Computed values

DFT-PBEsol predicts that LiF (Fm-3m) (+0.8% uniaxial strain along [001]) has a volume of 8.0 Å³ per atom. As measured, unstrained LiF (Fm-3m) has a volume of 8.17 Å³/atom (diffraction).
DFT-PBE gives Mg2PdZn (P4/mmm) (-3% axial strain in the [110] direction) a volume of 16.7 Å³ per atom.
DFT-PBE predicts that SnC (R3m) has a volume of 16.4 Å³ per atom.
MEAM (force field) gives B2 PdAl ((110) biaxial strain, ε = -1%) a volume of 13.1 Å³ per atom.
EAM (force field) predicts that Ti3W4 (Fmmm) (-0.8% uniaxial strain along [001]) has a volume of 16.5 Å³ per atom.
DFT (LDA) gives FeOCl-type ZrNBr a volume of 20.5 Å³ per atom. In experiments on ZrNBr (Pmmn), the volume is 21.37 Å³/atom (diffraction).
WC gives LaRu2P2 (I4/mmm) ((110) biaxial strain, ε = +1.2%) a volume of 17.6 Å³ per atom.
vdW-DF2 predicts that K3CrF7 (P4/mbm) (moments aligned ferromagnetically) has a volume of 16.1 Å³ per atom.
LAK predicts that rhombohedral B4C has a volume of 7.5 Å³ per atom.
MACE-MPA-0 (machine-learned potential) predicts that TiWCo4 (F-43m) (-3% axial strain in the [110] direction) has a volume of 12.1 Å³ per atom.
PBE+D2 gives zinc-blende BP (F-43m) a volume of 11.5 Å³ per atom. In the lab, it shows a volume of 11.77 Å³/atom (diffraction).
DFT-PBEsol gives CdHgS2 (P3m1) a volume of 25.2 Å³ per atom.
MACE-MPA-0+D3(BJ) (machine-learned potential) gives high-temperature tetragonal NbPO5 (initial structure: P4/n) a volume of 12.5 Å³ per atom. When NbPO5 (P4/n) is measured, the volume is 11.97 Å³/atom (diffraction).
DFT-PBE gives MgPr2Ni2 (P4/mbm) a volume of 22.2 Å³ per atom.
DFT-PBE gives In4Ga2P5As (Pm) (-2% biaxial strain in the (100) plane) a volume of 24.4 Å³ per atom.
PET-OMAD-S (machine-learned potential) gives ordered Nb1.5Ta1.5Al (R32) a volume of 17.1 Å³ per atom.
PBEsol+D3 gives Ba2BiSbO6 (Fm-3m) ((001) biaxial strain, ε = +2.4%) a volume of 16.4 Å³ per atom. Measurements on unstrained Ba2BiSbO6 (Fm-3m) find a volume of 15.79 Å³/atom (diffraction).
DFT-PBEsol predicts that Ti2AuCu (P4mm) has a volume of 15.1 Å³ per atom.
DFT (LDA) predicts that AlBP2 (P-4m2) has a volume of 15.4 Å³ per atom.
DFT (LDA) predicts that Pb2MgH6 (I4/mmm) has a volume of 11.4 Å³ per atom.
DFT-PBEsol predicts that Ni2Si (Fm-3m) has a volume of 12.1 Å³ per atom. In experiments on Ni2Si (P63/mmc), the volume is 10.22 Å³/atom (diffraction).
DFT (r2SCAN) gives ordered Cd0.2Hg0.2Zn0.6S (R3m) ((0001) biaxial strain, ε = -1.6%) a volume of 21.4 Å³ per atom.
DFT-PBEsol gives Y2Sc3N5 (R-3m) (-2% axial strain in the [0001] direction) a volume of 12.3 Å³ per atom.
r2SCAN+D3(BJ) gives ordered WHfS3.5Se0.5 (Pm) a volume of 20.1 Å³ per atom.